Computed values

compound, space group, theory, remark, result, experiment
GeReTeS2, P21/c, hybrid DFT (HSE06), -, calculated least direct gap 1.04 eV; calculated band gap with spin-orbit coupling 0.86 eV, -
KCrVOS2, Imma, hybrid DFT (HSE06), -, calculated least direct gap 1.55 eV, -
CuPd2F6, P21/c, DFT (r2SCAN), -, calculated least direct gap 1.38 eV, -
FrNdCdPo3, Cmcm, hybrid DFT (HSE06), 4f levels left out, calculated least direct gap 1.52 eV, -
diarsenic trioxide, I213, hybrid DFT (HSE06), -, calculated least direct gap 2.99 eV, "As2O3 (monoclinic, P21/c): band gap = 4.0 eV"
Zn2RhIr3S8, P-43m, hybrid DFT (HSE06), -, calculated least direct gap 1.95 eV; calculated band gap with spin-orbit coupling 1.90 eV, -
rubidium lead trichloride, Cm, r²SCAN+rVV10, -, calculated least direct gap 3.82 eV, -
FePtInO5, Cc, r²SCAN+U, -, calculated least direct gap 1.30 eV, -
Sr2GaOsO6, R-3, hybrid DFT (HSE06), -, calculated least direct gap 1.71 eV; density 7.40 g/cm³, -
ordered BeAl2Ge0.5Si0.5N4, P1, DFT (r2SCAN), -, calculated least direct gap 5.02 eV, -
Ba2HfOS3, Immm, DFT (r2SCAN), -, calculated least direct gap 2.03 eV, -
LiMnSb, P4/nmm, r²SCANh, -, calculated least direct gap 1.67 eV; density 4.69 g/cm³; energy above competing phases 5 meV/atom, -
ordered Be2GaGe1.5Si0.5N5, P21, r²SCANh, -, calculated least direct gap 4.85 eV; density 4.98 g/cm³; energy above competing phases 19 meV/atom, -
magnesium germanium arsenide, P41212, hybrid DFT (HSE06), -, calculated least direct gap 1.57 eV, -
Cs2GeSi, P-42c, hybrid DFT (HSE06), -, calculated least direct gap 1.96 eV; calculated band gap with spin-orbit coupling 1.95 eV, -
Sr2LuMn2FeO9, P21/c, r²SCAN+U, -, calculated least direct gap 1.32 eV, -
BaInBi, P3m1, hybrid DFT (HSE06), -, calculated least direct gap 0.69 eV, -
Sr2AlIrS5, Pnma, DFT (r2SCAN), -, calculated least direct gap 2.01 eV, -
(SCl3)(ICl4), P21/c, HSE06+D3, -, calculated least direct gap 3.04 eV; density 2.72 g/cm³; energy above competing phases -25 meV/atom, -
Nd2NiPtO6, P21/c, hybrid DFT (HSE06), 4f levels left out, calculated least direct gap 3.54 eV, -
TiTcO4, Cmmm, hybrid DFT (HSE06), -, calculated least direct gap 2.27 eV, -
ordered Zr0.5Ti0.5O2, P2/c, hybrid DFT (HSE06), -, calculated least direct gap 4.43 eV, "Zr0.5Ti0.5O2 (alloy, Pbcn): band gap = 3.65 eV (diffuse reflectance at room temperature)"
Cu4PdO5, P42/m, hybrid DFT (HSE06), -, calculated least direct gap 2.98 eV; density 6.55 g/cm³; energy above competing phases 0 meV/atom, -
Ba2Cu2Se3, Pbam, hybrid DFT (HSE06), -, calculated least direct gap 1.73 eV; density 5.78 g/cm³, -
Li5MgMnN4, Pmmn, r²SCANh, -, calculated least direct gap 1.81 eV; density 2.73 g/cm³, -
LaYIrO5, C2/m, hybrid DFT (HSE06), -, calculated least direct gap 1.55 eV; density 7.31 g/cm³, -
Ga(CO3)F, P21/c, DFT (r2SCAN), -, calculated least direct gap 5.71 eV, -
YMo2N5, P21/c, DFT (r2SCAN), -, calculated least direct gap 1.59 eV, -
magnesium indium selenide, I-4, hybrid DFT (HSE06), -, calculated least direct gap 2.33 eV; density 4.66 g/cm³; energy above competing phases -15 meV/atom, -
Gd5Ru2O12, C2/m, hybrid DFT (HSE06), -, calculated least direct gap 2.11 eV; calculated band gap with spin-orbit coupling 2.09 eV, -
Zr3Mo4Se14, P312, hybrid DFT (HSE06), -, calculated least direct gap 0.92 eV, -
lithium borocarbide, F-43m, hybrid DFT (HSE06), -, calculated least direct gap 4.95 eV, -